Computed values

| formula | space group | case | method | remark | result | expt. |
|---|---|---|---|---|---|---|
| GeSSe₃Sn | - | two-dimensional structure | LDA | doubtful | electron affinity χ 5.78 eV | - |
| GeN₂OSi(0 1 0) | Cm, no. 8 | t_film = 4.5 Å | GGA-PBE | - | mean distance to the closest neighbouring atom 1.692 Å; geometric slab thickness excluding atomic radii 4.236 Å; minimum distance between any two atoms 1.634 Å | - |
| Ba₂CaMoO₆ | I4/m, no. 87 | neutral Mo vacancy, 40-atom simulation cell | GGA-PBE | - | mean radial displacement of the defect's first coordination shell (positive outward) 0.059 Å; max. displacement of host atoms 0.206 Å | - |
| ordered InP₀.₂As₀.₈ | Cm, no. 8 | substitutional Ge on the In site (site 2 of 5), substituted fraction x = 1/15 | GGA-PBE | doubtful: it includes the strain energy of another functional's geometry | substitution energy 0.89 eV | - |
| NaCl-type gallium nitride(0 0 1) | - | t_film = 8.5 Å | r²SCAN+D3(BJ) | doubtful: it includes the strain energy of another functional's geometry | surface energy per unit area 1.54 J/m2 | - |
| Al2AsP | Pmc21 | - | r²SCAN | doubtful: it includes the strain energy of another functional's geometry | formation enthalpy -0.68 eV atom⁻¹ | - |
| Fe₂Ni₈PdPt | Pm, no. 6 | - | PET-OMat-S (machine-learned potential) | - | formation enthalpy -0.06 eV atom⁻¹ | - |
| Ga3Al2Sb5 | R3m | (11-20) surface, 6.6 Å film | GGA-PBE | - | surface energy per unit area 0.50 J/m2 | - |
| yttrium orthoaluminate (YAlO₃) | R32, no. 155 | - | SevenNet-l3i5 (machine-learned potential) | - | modulus of rigidity (Hill average) 70.84 GPa; aggregate Young's modulus Y (VRH) 185.6 GPa; C11 291.0 GPa; C12 142.2 GPa; C13 104.6 GPa; C33 211.9 GPa | - |
| quartz-type beryllium fluoride | P3₁21, no. 152 | substitutional B on the Be site, substituted fraction x = 1/9 | MACE-MPA-0 (machine-learned potential) | - | substitution energy 3.99 eV | - |
| ordered Mg₀.₅Zn₀.₅O(112̄0) | R3m, no. 160 | t_film = 8.2 Å | PBEsol+D3 | - | ionization potential (IP) 5.47 eV | - |
| ordered Hf₀.₄Zr₀.₆S₂ | - | substitutional Cl on the S site (site 2 of 5) in a sheet, substituted fraction x = 1/20 | r²SCAN | - | work function φ 5.10 eV | - |
| Na₆Se₄Zn | P6₃mc, no. 186 | substitutional P on the Se site (7-fold site), substituted fraction x = 1/16 | GGA-PBEsol | - | net μ_spin per cell 1 μB; highest spin magnetic moment among all atomic sites 0.234 μB | - |
| 1T''-niobium ditelluride | - | - | GGA-PBEsol | - | theoretical band-gap energy 0.00 eV | band gap 0 eV (a metal, no gap) |
| NbSi₄Ti(0 1 0) | Amm2, no. 38 | t_film = 7.0 Å | GGA-PBEsol | - | work function φ 4.61 eV | - |
| wurtzite magnesium oxide(112̄0) | P6₃mc, no. 186 | t_film = 9.9 Å | HSE06@PBE | - | electron affinity χ 2.26 eV | MgO (Fm-3m): electron affinity 1.2 eV |